Benchmark for Zr2Ag (I4/mmm)

Lattice constant c: expt.: 12.004 Å (MoSi2 type); 12.004 Å (diffraction) | calculated: HSE06 hybrid DFT 12.05 Å; DFT (PBE) 12.11 Å; vdW-DF-cx 11.96 Å; PBE0 12.03 Å; r2SCAN0 12 Å; r2SCAN meta-GGA 12.02 Å; rev-vdW-DF2 12.03 Å; r2SCAN-L 12.1 Å; DFT-LDA 11.88 Å; vdW-DF3-opt2 12.01 Å; PBE+D3 12.04 Å; optB86b-vdW 12.02 Å; B3LYP 12.18 Å; DFT (PBEsol) 11.92 Å
Lattice constant a: expt.: 3.253 Å (C11b) | calculated: r2SCAN meta-GGA 3.26 Å; DFT-LDA 3.179 Å; SCAN 3.271 Å; optB88-vdW 3.248 Å; BEEF-vdW 3.258 Å; DFT (PBEsol) 3.215 Å; LAK 3.317 Å; DFT (PBE) 3.26 Å; PBE0 3.268 Å; MS2 3.261 Å; HSE06 hybrid DFT 3.256 Å; revPBE 3.276 Å; vdW-DF2 3.32 Å; rVV10 3.276 Å
Volume: expt.: 21.08 Å³/atom (diffraction) | calculated: OFR2 20.94 Å³/atom; HSE06 hybrid DFT 21.41 Å³/atom; PET-MAD (a learned potential that was trained on r2SCAN), at its own relaxed structure and not DFT's 21.4 Å³/atom; PET-OMAD-S (machine-learned potential) 20.54 Å³/atom; RPBE 22.06 Å³/atom; r2SCAN-L 21.49 Å³/atom; vdW-DF-cx 20.65 Å³/atom; DFT-LDA 19.97 Å³/atom; PBE0 21.42 Å³/atom; DFT (PBE) 21.48 Å³/atom; r2SCAN meta-GGA 21.3 Å³/atom; HSEsol 20.8 Å³/atom; r2SCAN+D4 21.17 Å³/atom; DFT (PBEsol) 20.56 Å³/atom